Formula, Symmetry, Case, Method, Result, expt.
lithium scandium carbide LiScC, F-43m, -, WC, calculated minimum direct band gap 0.948 eV, -
Zn2CdSe2Te, Cmc21, -, r2SCAN+D4, calculated minimum direct band gap 1.575 eV, -
Ti3S4Se2, P3m1, on the lattice of Hf3S4Se2, evGW0@r2SCAN, calculated minimum direct band gap 1.228 eV, -
Y2VPO8, I-4m2, -, HSE06, calculated minimum direct band gap 4.675 eV, -
Hg3ZnSTe3, R3m, +1.2% biaxial strain in the (11-20) plane, HSE06, calculated minimum direct band gap 0.438 eV; strain energy Es 2.126 meV atom⁻¹; mean in-plane stress (negative in compression) 0.906 GPa, -
lanthanum scandium indium nitride LaScIn2N4, C2/m, -, SOGGA, calculated minimum direct band gap 1.669 eV, -
BiNbO4, Pbcn, on the lattice of BiVO4, RS-DDH+SOC, calculated minimum direct band gap 3.395 eV, "BiNbO4 (P-1): optical gap = 3.36 eV (at an unstated temperature, by diffuse reflectance, on a polycrystal)"
Al3NP2, P3m1, -, B3PW91, calculated minimum direct band gap 1.344 eV, -
RbCaH2F, P4/mmm, +1.6% uniaxial strain along [100], PBEsol, calculated minimum direct band gap 2.833 eV, -
ScZnAlO4, R3m, -2.4% uniaxial strain along [0001], PBE0, calculated minimum direct band gap 5.911 eV, -
Tl2BiOF5, I4mm, on the lattice of Cs2BiOF5, HSE06, calculated minimum direct band gap 3.901 eV, -
calcium nickel fluoride CaNiF6, R-3, +1.5% uniaxial strain along [1-100], HSE06, calculated minimum direct band gap 4.394 eV, -
Sr2ScPO6, I4/mmm, on the lattice of Sr2ScSbO6, HISS+SOC, calculated minimum direct band gap 5.695 eV, -
indium gallium aluminum phosphide InGa2AlP4, P3m1, on the lattice of InGa2AlAs4, GW (G0W0 from HSE06), calculated minimum direct band gap 1.779 eV, -
Ga3AlBP5, R3m, -, LDA, calculated minimum direct band gap 0.790 eV, -
Na2HgBr2I2, P1, on the lattice of Ag2HgBr2I2, evGW@r2SCAN, calculated minimum direct band gap 5.044 eV, -